Computed values

Al4AsSb3 [I-42m] / GW (G0W0@HSE06) / calculated direct band gap: 1.859 eV
cubic Cs2F6NNa [Fm-3m, No. 225] / HSE06 / calculated direct band gap: 4.300 eV
hexagonal SSeSn [P63mc, No. 186], ε_biax = +1% in the (0001) plane / GW (G0W0@PBE) / calculated direct band gap: 1.659 eV
orthorhombic Cd2MgSSe2 [Imm2, No. 44] / HSE06 / calculated direct band gap: 2.155 eV / G_Hill: 17.58 GPa / E_VRH: 47.45 GPa / ν (Hill average): 0.350 / polycrystalline P-wave velocity: 4.098 km s⁻¹ / aggregate shear-wave velocity VS: 1.969 km s⁻¹
monoclinic C3HClTe3 [P21/c, No. 14], pressure: 2 GPa / DSH / calculated direct band gap: 1.702 eV
orthorhombic CdSTe2Zn2 [C222, No. 21], +2% biaxial (001) strain at constant perpendicular cell length / HSE12 / calculated direct band gap: 1.025 eV
rhombohedral Al2AsGa3P4 [R3m, No. 160] / r²SCAN / calculated direct band gap: 1.982 eV
rhombohedral PtS7Sn3Te [R3m, No. 160], uniaxial ε_[0001] = +3%, ε⊥ = 0 / WC / calculated direct band gap: 0.538 eV
trigonal PtS8SnTi2 [P3m1, No. 156], ε_biax = -1.6% in the (0001) plane / HSE06 / calculated direct band gap: 1.233 eV
trigonal CsF6LiZr [P312, No. 149], ε_biax = +3% in the (0001) plane / GW (G0W0@r²SCAN) / calculated direct band gap: 10.77 eV
monoclinic Ag4S2SiSnTe4 [Cm, No. 8], +2.4% uniaxial strain parallel to [010] / sX-LDA / calculated direct band gap: 0.881 eV
monoclinic AlLu2NbO7 [Cm, No. 8], ε_biax = -0.8% in the (001) plane / HSE06@PBE / calculated direct band gap: 6.399 eV
ZrS3 [Cmcm], at 4.5 GPa / r²SCAN+D3(BJ) / calculated direct band gap: 1.017 eV; vs experiment: ZrS3 (ZrSe3 type, P21/m) at ambient pressure: smallest direct gap 2.57 eV (single crystal, E perpendicular to b, optical absorption)
trigonal sodium aluminum tungstate [P-3m1, No. 164] / PBEsol0 / calculated direct band gap: 7.013 eV / median optical transition energy E_med: 11.01 eV
C13H11Br2N2Sb [Cm], -0.8% biaxial strain in the (001) plane / HSE06 / calculated direct band gap: 3.002 eV / energy relative to the unstrained structure: 0.042 meV per atom / mean in-plane stress σ∥ (positive = tensile): -0.038 GPa
orthorhombic AlCsTe2 [Immm, No. 71], pressure: 8 GPa / TPSS / calculated direct band gap: 1.610 eV
triclinic AlAsSSe3 [P1, No. 1] / HSE06 / calculated direct band gap: 2.157 eV
rhombohedral B3Ga4N6P [R3m, No. 160] / r²SCAN / calculated direct band gap: 1.227 eV
monoclinic Ba2BiO6Ta, ε_biax = -3% in the (010) plane / r²SCAN / calculated direct band gap: 2.810 eV; vs experiment: Ba2BiO6Ta (R-3): band gap 3.2 eV (film, 40 nm, optical absorption)
orthorhombic Se7TaY3 [Cmcm, No. 63] / r²SCAN / calculated direct band gap: 0.718 eV
orthorhombic Al3As2B4P5 [Imm2, No. 44], ε_biax = +0.75% in the (010) plane / HSE06 / calculated direct band gap: 0.723 eV
orthorhombic ClMnO3 [Cmc21, No. 36], pressure: 6 GPa / HISS / calculated direct band gap: 3.228 eV
orthorhombic Br2CO4 [Pna21, No. 33] / r²SCAN+rVV10 / calculated direct band gap: 2.392 eV
CH6BF4N3 [R3m], at 3 GPa / PBEsol+D3(BJ) / calculated direct band gap: 5.360 eV; vs experiment: CH6BF4N3 (R3m) at ambient pressure: optical gap 6.42 eV (UV transmission cut-off edge)
triclinic CaGe2O5, pressure: 6 GPa / HSE06 / calculated direct band gap: 5.054 eV
Na3TaSeTe3 [R3m] / PBEsol / calculated direct band gap: 0.792 eV
orthorhombic AlGaSe3 [Cmc21, No. 36], ε_biax = -1.2% in the (010) plane / LMBJ / calculated direct band gap: 2.732 eV
rhombohedral BiCl6Na [R-3m, No. 166] / HSE06 / calculated direct band gap: 1.862 eV
cubic As3BiGa4 [P-43m, No. 215] / SCAN0 / calculated direct band gap: 1.003 eV
Sc3YGaN5 [Imm2] / HSE06 / calculated direct band gap: 1.907 eV
monoclinic Br6C6 [P21/c, No. 14] / rVV10 / calculated direct band gap: 2.146 eV
tetragonal S2Sc2Te [I4/mmm, No. 139] / HSE06 / calculated direct band gap: 1.415 eV